Q: What does HSE06 give for monoclinic Hg2Zn3CdS5Se [Cm, #8] (remark: without LO-TO splitting)?
A: The highest zone-center phonon frequency is 316 cm⁻¹.

Q: What does GGA-PBEsol give for wurtzite MgSe (+2% biaxial strain parallel to (0001))?
A: The static dielectric constant is 7.6.

Q: What does LDA (VWN) give for cubic ZnCo3C [Pm-3m, #221]?
A: The density of states within about 0.2 eV of the Fermi level is 0.923 states/eV per atom, the spin polarisation near the Fermi level is -40.62 % and the largest spin moment on one atom is 0.327 μB.

Q: What does GGA-PBEsol give for cubic In4ZnCdO8 [F-43m, #216]?
A: The lowest optical phonon at the zone centre (negative if imaginary) is 77.16 cm⁻¹ and the birefringence (extraordinary less ordinary index) is 0.000.

Q: What does r²SCAN give for zhangpeishanite (BaFCl)?
A: The volume is 23.4 Å³ per atom.
Experiment gives it a volume of 23.56 Å³/atom (diffraction).

Task: estimate the HSE12s result for A15 SnTa3 (-2.4% biaxial strain parallel to (001)).
Answer: volume 17.9 Å³ per atom
Measurements on unstrained SnTa3 (Pm-3n) find a volume of 18.36 Å³/atom (diffraction).

Q: What does HSE06 give for monoclinic TlKS [P21/m, #11]?
A: The formation energy is -0.79 eV per atom.

Task: estimate the r²SCAN result for Ag2AuCu2 [Cm].
Answer: volume 15.1 Å³ per atom

Q: What does HSE06 give for tetragonal HfSiO4 [I41/amd, #141]?
A: The calculated smallest direct gap is 7.627 eV.

Q: What does PET-OMat-S (machine-learned potential) give for tetragonal Sn2CdMgAs4 [I-4, #82]?
A: The elastic constant C44 is 29.01 GPa, the Poisson's ratio (Hill average) is 0.297, the longitudinal speed of sound in a polycrystal is 3.895 km/s, the transverse speed of sound in a polycrystal is 2.094 km/s and the elastic Debye temperature is 226.4 K.

Task: estimate the LDA result for rhombohedral Al4BNSb4 [R3m, #160].
Answer: density of states within about 0.2 eV of the Fermi level 0.159 states/eV per atom

Task: estimate the MS-PBEl result for Au3SbSe4 [I-42m].
Answer: density of states within about 0.2 eV of the Fermi level 0.425 states/eV per atom

Task: estimate the LDA result for tetragonal BeK2GeTe4 [I-4, #82] (+2% biaxial strain parallel to (001)).
Answer: energy relative to the unstrained cell 3.827 meV/atom and mean in-plane stress, positive in tension 0.999 GPa

Task: estimate the AM05 result for tetragonal AgNiLa2 [P4/mmm, #123].
Answer: density of states within about 0.2 eV of the Fermi level 1.118 states/eV per atom and mean Fermi velocity 3.592 10⁵ m/s

Q: What does SCAN+rVV10 give for cubic VTl2F6 [Fm-3m, #225]?
A: The calculated band gap is 0.00 eV.

Q: What does MS-B86bl give for tetragonal CuZrGeSi [P4/nmm, #129]?
A: The formation energy is -0.54 eV per atom.

Task: estimate the r²SCAN+D3(BJ) result for rhombohedral Ge4SF6 [R3, #146] (at 6 GPa).
Answer: lowest optical phonon at the zone centre (negative if imaginary) 68.12 cm⁻¹

Task: estimate the HSE06 result for trigonal MoMgTeO6 [P312, #149] (in the unit cell of MgMnTeO6).
Answer: lowest optical phonon at the zone centre (negative if imaginary) -32.89 cm⁻¹

Task: estimate the HSE06 result for tetragonal GaHg2CuTe4 [I-4, #82].
Answer: calculated band gap 0.57 eV

Q: What does SCAN give for cubic Sn3Si5 [P-43m, #215]?
A: The volume is 25.0 Å³ per atom.

Q: What does r²SCAN+D3(BJ)-ATM give for hexagonal AlPt2Sc [P63/mmc, #194]?
A: The volume is 16.8 Å³ per atom.

Task: estimate the RPA@r²SCAN result for zinc-blende InP [F-43m].
Answer: formation energy -0.31 eV per atom
As measured, InP (F-43m) has a formation enthalpy of -0.46 eV/atom (298 K).

Task: estimate the rMS-RPBEl result for cubic Zn4MoZr [F-43m, #216].
Answer: formation energy -0.20 eV per atom

Q: What does HSE06 give for monoclinic FeC2N2SeS [Cm, #8] (remark: not the ground state)?
A: The largest spin moment on one atom is 3.458 μB.

Task: estimate the GGA-PBEsol result for rhombohedral In7P2Sb5 [R3m, #160].
Answer: volume 31.9 Å³ per atom

Task: estimate the GGA-PBEsol result for tetragonal Ag3NaK4O4 [I-42m, #121] (remark: doubtful: the cell and its end members may not have kept one structure).
Answer: energy of mixing from KNaO and KAgO in the P4/nmm structure 3.159 meV/atom

Q: What does HSE06 give for V2Ru3Zn [P4/mmm]?
A: The volume is 13.3 Å³ per atom.

Q: What does GGA-PBEsol give for orthorhombic Pt2ZnBaO6 [Amm2, #38]?
A: The lowest optical phonon at the zone centre (negative if imaginary) is 80.75 cm⁻¹.

Q: What does WC give for monoclinic PtHfSrBaO6 [Cm, #8] (remark: doubtful)?
A: The hole mass (harmonic mean over directions) is 1.997 m_e.

Task: estimate the r²SCAN result for tetragonal BiZnO2I [I4mm, #107] (remark: without LO-TO splitting).
Answer: highest zone-center phonon frequency 490 cm⁻¹

Task: estimate the HSE06 result for rhombohedral AlGa4N2As3 [R3m, #160].
Answer: density of states within about 0.2 eV of the Fermi level 0.064 states/eV per atom

Q: What does B1WC give for β-MoSi2 [P6222]?
A: The calculated smallest direct gap is 1.296 eV.